{"formula": "monoclinic CsSbS2", "sg": "P2_1/c, monoclinic", "xc": "BLYP", "remark": "it relaxed far from the starting structure", "theoretical least direct gap [eV]": 1.88}
{"formula": "Pb", "sg": "Fm-3m", "xc": "vdW-DF-cx", "isotropic shear modulus [GPa]": 13.1, "isotropic Young's modulus [GPa]": 35.9, "isotropic Poisson's ratio": 0.374, "elastic constant C11 [GPa]": 55.9, "elastic constant C12 [GPa]": 43.2, "elastic constant C13 [GPa]": 43.2, "experiment": "shear modulus = 5.4 GPa (approximate), Young's modulus = 15.9 GPa (293 K), Poisson's ratio = 0.44 (polycrystal, 295 K), C11 = 49.5 GPa (single crystal, 298 K, adiabatic), C12 = 41 GPa (fcc, single crystal)"}
{"formula": "rhombohedral LuCo3", "sg": "R-3m, rhombohedral", "case": "on the r2SCAN structure", "xc": "RPA", "cohesive energy [eV per atom]": 4.34}
{"formula": "monoclinic Tl2Hg3Se4", "sg": "C2/c, monoclinic", "xc": "PBE", "energy of formation [eV per atom]": -0.27}
{"formula": "diamond cubic Si", "sg": "Fd-3m, cubic", "xc": "r²SCAN0", "static permittivity": 10.6, "experiment": "static permittivity = 11.9 (DC)"}
{"formula": "demicheleite-(I) (BiSI)", "xc": "revPBE", "remark": "it relaxed far from the starting structure", "lattice constant a [Å]": 11.638, "lattice constant b [Å]": 4.324, "lattice constant c [Å]": 12.546, "experiment": "a = 8.46, b = 4.14, c = 10.15 Å (diffraction, on the paper's own axes)"}
{"formula": "tetragonal LaCuOTe", "sg": "P4/nmm, tetragonal", "case": "on the r2SCAN structure", "xc": "CAM-B3LYP", "theoretical band gap [eV]": 4.88, "experiment": "band gap = 2.31 eV (P4/nmm, 298 K, bulk)"}
{"formula": "cubic CaF2", "sg": "Fm-3m, cubic", "xc": "revPBE", "energy of formation [eV per atom]": -3.79, "experiment": "formation enthalpy = -1219.6 kJ/mol (fluorite, 298 K)"}